DFT results

Crystal	Symmetry	Case	Theory	Remark	Result	measured
EuCl9	R-3	-	time-dependent LDA	-	position of the main maximum of −Im(1/ε) in TD-DFT 23.3 eV	-
LuNaGeS4	P21	-	r²SCAN	-	volume 24 Å3/atom	-
potassium tungstate (K2WO4)	C2/m	-	r²SCAN	-	optical dielectric constant 2.53; wavenumber of the lowest optical phonon at the Γ point 36 cm^-1; highest Γ-point phonon frequency including LO–TO splitting 942 cm^-1	-
Ga2MgBr8	C2/m	-	r2SCAN+rVV10	-	mass per unit volume 3.96 g cm⁻³; signed distance to the hull of all other phases (positive above) 7 meV per atom; cohesive energy per atom 2.93 eV per atom	-
La3Ge	Cmcm	-	linear response in PBEsol	-	electron-phonon coupling constant 1.14	-
Pr3Ta2N6	I4/mmm	-	r²SCAN	-	mass per unit volume 8.81 g cm⁻³; signed distance to the hull of all other phases (positive above) -95 meV per atom; N(EF) 0.15 per eV per atom	-
PbZn17Sn2S17	P3m1	wavelength: 555, thickness: 200	r2SCAN, for the best-conducting or the mean polarisation	above a zero of ε1 at 0.86 eV that is too damped to count	ħω_p of the lowest plasmon (most conductive polarisation or polarisation average) 16.80 eV	-
lead bromide (PbBr2)	Pnnm	-	HSE	-	theoretical Eg^dir 3.44 eV	PbBr2 (Pnma): band gap 4.1 eV (8 K, two-photon excitation spectroscopy)
barium perrhenate (BaRe2O8)	R-3	-	HSE	-	theoretical electronic band gap 5.7 eV	-
BeLiB	Pnma	-	r²SCAN	-	energy width of the hyperbolic regime 0.00 eV; chroma C* 5; lightness L* 78; redness (a*) -2; b* value 5; smallest principal plasma frequency ħω_p 3.74 eV	-
BiTl3Te3	R3c	-	PBEsol, quasi-harmonic to first order	-	mean linear thermal expansivity at 300 K calculated with the PBEsol functional 25.0 ppm/°C; average Grüneisen parameter at 300 K (PBEsol) 1.77; thermal pressure coefficient αK_T at 300 K (PBEsol) 2.21 MPa/K	-
Bi2HgS4	Fd-3m	-	r2SCAN+D4	-	conduction-band effective mass 0.11 m₀	-
CaB6N6Cl2	P3	wavelength: 1064	crystal optics for second-harmonic generation (r2SCAN+rVV10's bands, shifted to HSE06's gap)	-	walk-off angle along the optimal phase-matching direction at 1064 nm 7.3 deg; birefringence Δn at 1064 nm 0.308; short-wavelength phase-matching limit of the SHG output 262 nm	-
AuPt2La4	C2/c	-	r²SCAN	-	formation energy from the elements -1.0 eV per atom	-
CaAl4	I4/mmm	-	anisotropic Eliashberg theory in PBEsol	-	superconducting critical temperature Tc (anisotropic Migdal–Eliashberg) 0.6 K	-
Sn4CaLi	P4/mmm	-	r²SCAN	-	total magnetic moment per atom 0.0 μ_B/atom	-